First-principles data

KYS2 (space group R-3m) | WC | average volume per atom: 25.0 Å³ per atom [experiment: volume = 25.54 Å³/atom (293 K, diffraction)]
O3-sodium cobalt oxide (space group R-3m) | PET-OMAD-S (machine-learned potential) | average volume per atom: 9.3 Å³ per atom
MgZn2O3 (space group P3m1) | PBE+U | average volume per atom: 11.6 Å³ per atom
lithium fluoride (space group Fm-3m) | PBE+SOC | average volume per atom: 8.6 Å³ per atom [experiment: volume = 8.17 Å³/atom (diffraction)]
hcp technetium (space group P63/mmc) | DFT-PBEsol | average volume per atom: 14.0 Å³ per atom [experiment: volume = 14.30 Å³/atom (diffraction)]
rutile tin(IV) oxide (space group P42/mnm) | DFT (LDA) | average volume per atom: 11.9 Å³ per atom [experiment: volume = 11.92 Å³/atom (diffraction)]
3C-carborundum (space group F-43m) | GFN1-xTB (tight binding) | average volume per atom: 11.3 Å³ per atom [experiment: volume = 10.35 Å³/atom (diffraction)]
gallium(III) antimonide-I | DFT-PBE | average volume per atom: 30.0 Å³ per atom
cristobalite-type BAsO4 (space group I-4) | DFT-PBE | average volume per atom: 12.0 Å³ per atom [experiment: volume = 11.26 Å³/atom (diffraction)]
zinc blende ZnO, at 5 GPa | RPBE | average volume per atom: 12.3 Å³ per atom [experiment: ZnO (P63mc) at ambient pressure: volume = 11.90 Å³/atom (298 K, diffraction)]
HfZrTiN3 (space group I4mm) | DFT-PBEsol | average volume per atom: 11.0 Å³ per atom
cadmium dichloride (space group R-3m), uniaxially strained by +2.4% along [11-20] | PET-MAD-S 1.6+D3(BJ) (machine-learned potential) | average volume per atom: 24.9 Å³ per atom [experiment: unstrained CdCl2 (R-3m): volume = 24.94 Å³/atom (diffraction)]
double perovskite barium magnesium tungstate | DFT-PBEsol | average volume per atom: 13.2 Å³ per atom [experiment: volume = 13.35 Å³/atom (diffraction)]
galena (PbS) (space group Fm-3m), at 4.5 GPa | SevenNet-0 (machine-learned potential) | average volume per atom: 25.1 Å³ per atom [experiment: PbS (Fm-3m) at ambient pressure: volume = 26.06 Å³/atom (250 K, diffraction)]
Heusler HfPd2Al | DFT-PBEsol | average volume per atom: 16.0 Å³ per atom
α-zirconium, at 4 GPa | optB86b-vdW | average volume per atom: 22.0 Å³ per atom [experiment: Zr (P63/mmc) at ambient pressure: volume = 23.28 Å³/atom (diffraction)]
RbLuS2 (space group R-3m) | DFT-PBEsol | average volume per atom: 25.3 Å³ per atom [experiment: volume = 26.25 Å³/atom (293 K, diffraction)]
hexagonal zinc monoselenide | DFT (LDA) | average volume per atom: 21.6 Å³ per atom [experiment: volume = 22.39 Å³/atom (diffraction)]
InAl2NAs2 (space group I-4m2), +2% biaxial strain in the (001) plane | PET-OMat-S (machine-learned potential) | average volume per atom: 19.9 Å³ per atom
sphalerite-type cadmium(II) selenide, (001)-plane biaxial strain: +0.5% | RPBE | average volume per atom: 31.2 Å³ per atom [experiment: unstrained CdSe (P63mc): volume = 28.05 Å³/atom (diffraction)]
MgSc3B8 (space group P6/mmm) | DFT-PBEsol | average volume per atom: 9.8 Å³ per atom
ScTiN2 (space group P4/mmm), superlattice period 1 + 1 | DFT-PBEsol | average volume per atom: 10.1 Å³ per atom
BaAl4 (space group I4/mmm) | RPBE | average volume per atom: 24.3 Å³ per atom
niobium(II) oxide (space group Pm-3m), at 6 GPa | DFT (LDA) | average volume per atom: 11.6 Å³ per atom [experiment: NbO (Pm-3m) at ambient pressure: volume = 12.44 Å³/atom (diffraction)]